Calculated properties

Within PBEsol, rhombohedral barium hafnium phosphide BaHfP$_{2}$ in R$\bar{3}$m, #166 is found to have a Debye characteristic temperature from elastic data of 302.3 K.
Within r2SCAN+D3(BJ), C4H4N2O3 in P-1 (at 1.5 GPa) is found to have an average electron effective mass of 2.01 m₀.
Within WC, hexagonal strontium palladium oxide SrPdO$_{3}$ in P6$_{3}$/mmc, #194 is found to have an average electron effective mass of 0.96 m₀.
Within r2SCAN+D3(BJ), orthorhombic CBrN in Pmmn, #59 is found to have an enthalpy of formation of 0.37 eV/atom. As measured, it has a formation enthalpy of 33.58 kcal/mol (298 K).
Within PBEsol, trigonal hafnium molybdenum tungsten nitride HfMo$_{3}$W$_{2}$N$_{6}$ in P3m1, #156 is found to have an average DOS within approximately ±0.4 eV of the Fermi level of 0.390 states/eV per atom.
rhombohedral intermetallic Ni$_{2}$PdIn$_{4}$ in R$\bar{3}$m, #166 was studied in PBEsol, where its mean atomic volume equals 18.9 Å³/atom.
tetragonal intermetallic Ti$_{2}$FeCo in P4/mmm, #123 was studied in mBEEF (remark: doubtful), where its magnetic moment equals 0.25 μB/atom.
tetragonal Cd$_{5}$S$_{4}$Te in I$\bar{4}$, #82 was studied in SevenNet-0 (machine-learned potential), where its bulk modulus B equals 45 GPa.
ScNiCuAl in P-3m1 was studied in SevenNet-0 (machine-learned potential), where its lowest zone-centre optic mode frequency (negative when imaginary) equals 84.50 cm^-1.
trigonal intermetallic IrPt$_{4}$Ag$_{3}$ in P3m1, #156 was studied in r²SCAN (remark: doubtful), where its largest local magnetic moment (spin contribution) equals 0.622 μ_B.
trigonal Y$_{3}$Sb$_{2}$Te in P$\bar{3}$m1, #164 was studied in HSE06, where its enthalpy of formation equals -1.50 eV/atom.
Within PBEsol, perovskite-type NdRh3B is found to have a magnetic moment of 0.50 μB/atom. In experiments on it, the saturation moment per atom is 0.46 μB (polycrystal, magnetization at 2 K in 120 kOe).
Within MACE-MPA-0 (machine-learned potential), orthorhombic LaY$_{2}$RhPd$_{2}$Al$_{3}$ in Amm2, #38 is found to have an enthalpy of formation of -0.87 eV/atom.
Within rev-vdW-DF2, trigonal Nb$_{3}$TeBr$_{7}$ in P3m1, #156 is found to have a harmonic average of the effective mass of holes over crystal directions of 4.386 m₀.
hexagonal Sc$_{5}$C$_{3}$N in P6$_{3}$mc, #186 was studied in PBEsol, where its calculated band-gap energy equals 0.00 eV.
monoclinic SnGeS$_{2}$Se$_{2}$ in Cm, #8 (under biaxial strain of +1% in the (100) plane) was studied in HSE06+D3, where its calculated band-gap energy equals 1.25 eV.